Computed values

We ran revTPSS on NbTi$_3$Si$_4$ (Pmmm, no. 47) (remark: doubtful: it includes the strain energy of another functional's geometry) and found that its E$_{form}$ is -0.6 eV atom⁻¹.
We ran BLYP on Al$_4$HfZrC$_5$ (R3m, no. 160) (remark: doubtful: it includes the strain energy of another functional's geometry) and found that its E$_{form}$ is -0.6 eV atom⁻¹.
When GaNb$_2$AsS$_4$ (P-3m1, no. 164) is calculated with PBE, the E$_{form}$ is -0.8 eV atom⁻¹.
We ran r²SCAN+D3(BJ) on CuZn3O4 (Cm) (remark: doubtful: it includes the strain energy of another functional's geometry) and found that its E$_{form}$ is -1.3 eV atom⁻¹.
We ran PBEsol on IrNiSi$_4$ (R-3m, no. 166) and found that its E$_{form}$ is -0.5 eV atom⁻¹.
We ran PET-OMat-S (machine-learned potential) on Ti$_4$Co$_7$Ge$_3$Si$_3$ (R3m, no. 160) and found that its E$_{form}$ is -0.6 eV atom⁻¹.
When BaCa$_2$Sn$_3$O$_9$ (P4/mmm, no. 123) is calculated with LDA, the E$_{form}$ is -2.5 eV atom⁻¹.
When NbN (P63mc) is calculated with r2SCAN, the E$_{form}$ is -0.9 eV atom⁻¹. As measured, NbN (phase not stated) has a formation enthalpy of -236.4 kJ/mol (298.15 K).
We ran PBEsol on In$_3$Cu$_5$O$_4$ (Cm, no. 8) and found that its E$_{form}$ is -0.4 eV atom⁻¹.
When SnPb$_3$ (Fm-3m, no. 225) is calculated with PBE, the E$_{form}$ is 0.0 eV atom⁻¹.
When HfRu$_2$NiSi$_4$ (Pm, no. 6) is calculated with r2SCAN, the E$_{form}$ is -0.5 eV atom⁻¹.
We ran PET-OMat-S (machine-learned potential) on VMoS$_3$Se (P3m1, no. 156) (remark: doubtful: it includes the strain energy of another functional's geometry) and found that its E$_{form}$ is -0.8 eV atom⁻¹.
When ZrNb$_7$N$_8$ (P2/m, no. 10) is calculated with PBEsol, the E$_{form}$ is -1.3 eV atom⁻¹.
When TiHfSiGe (Pmmm) is calculated with PBEsol, the E$_{form}$ is -0.5 eV atom⁻¹.
When TiSi$_4$C$_5$ (R3m, no. 160) is calculated with WC (remark: doubtful: it includes the strain energy of another functional's geometry), the E$_{form}$ is -0.2 eV atom⁻¹.
We ran PET-OMAD-S (machine-learned potential) on ZrTiSn2S8 (C2/m) and found that its E$_{form}$ is -0.9 eV atom⁻¹.
When In$_2$AgF$_3$ (P-3m1, no. 164) is calculated with PBEsol, the E$_{form}$ is -1.3 eV atom⁻¹.
When InGaAl2N4 (Ama2) is calculated with PET-OMat-S (machine-learned potential), the E$_{form}$ is -0.8 eV atom⁻¹.
We ran PBE on ordered Sn$_{0.1}$Ge$_{0.9}$ (Imm2, no. 44) (remark: doubtful: it includes the strain energy of another functional's geometry) and found that its E$_{form}$ is 0.0 eV atom⁻¹.
We ran PBE on TiW$_2$TaSi$_4$ (Pmm2, no. 25) and found that its E$_{form}$ is -0.2 eV atom⁻¹.
We ran PET-MAD-S 1.6 (machine-learned potential) on TiSn$_3$S$_2$Se$_6$ (P3m1, no. 156) (remark: doubtful: it includes the strain energy of another functional's geometry) and found that its E$_{form}$ is -0.6 eV atom⁻¹.
When InGa$_2$Al$_2$As$_5$ (R3m, no. 160) is calculated with PBE, the E$_{form}$ is -0.4 eV atom⁻¹.
We ran revTPSS on Pb$_3$Hg$_2$S$_5$ (C2/m, no. 12) (remark: doubtful: it includes the strain energy of another functional's geometry) and found that its E$_{form}$ is -0.3 eV atom⁻¹.
When Si$_3$N$_2$P$_2$ (P2$_1$/m, no. 11) is calculated with PBEsol, the E$_{form}$ is -0.4 eV atom⁻¹.
We ran PBE on TaVN$_2$ (Imm2, no. 44) and found that its E$_{form}$ is -1.2 eV atom⁻¹.
When Al3Ni2 (R-3m) is calculated with r2SCAN, the E$_{form}$ is -0.1 eV atom⁻¹. Measurements on Al3Ni2 (hexagonal, P-3m1) find a formation enthalpy of -282.4 kJ/mol (298 K).
When ordered ZnS$_{0.5}$Se$_{0.5}$ (P3m1, no. 156) is calculated with PBE+D3, the E$_{form}$ is -0.8 eV atom⁻¹.
We ran SCAN on ordered In$_{1.5}$Ga$_{0.5}$S$_3$ (R3, no. 146) (remark: doubtful: it includes the strain energy of another functional's geometry) and found that its E$_{form}$ is -0.7 eV atom⁻¹.
When TaGeSi (Pmc21) is calculated with PET-OMAD-S (machine-learned potential), the E$_{form}$ is -0.4 eV atom⁻¹.
We ran r2SCAN on ScCu2InO4 (C2/m) and found that its E$_{form}$ is -2.0 eV atom⁻¹.
When K$_2$CuClBr$_2$ (P3m1, no. 156) is calculated with PET-OMat-S (machine-learned potential), the E$_{form}$ is -1.3 eV atom⁻¹.
We ran AM05 on GeBi2Te4 (I-4m2) (remark: doubtful: it includes the strain energy of another functional's geometry) and found that its E$_{form}$ is 0.0 eV atom⁻¹. In the lab, GeBi2Te4 (R-3m) shows a formation enthalpy of -149.8 kJ/mol, or -0.2218 eV/atom (powder, 298 K, EMF of concentration cells).